Simulation summary

Calculations on wurtzite aluminum antimonide with PBE yield a volume per atom of 30.2 Å3/atom. In the lab, AlSb (F-43m) shows a volume of 28.86 Å³/atom (diffraction).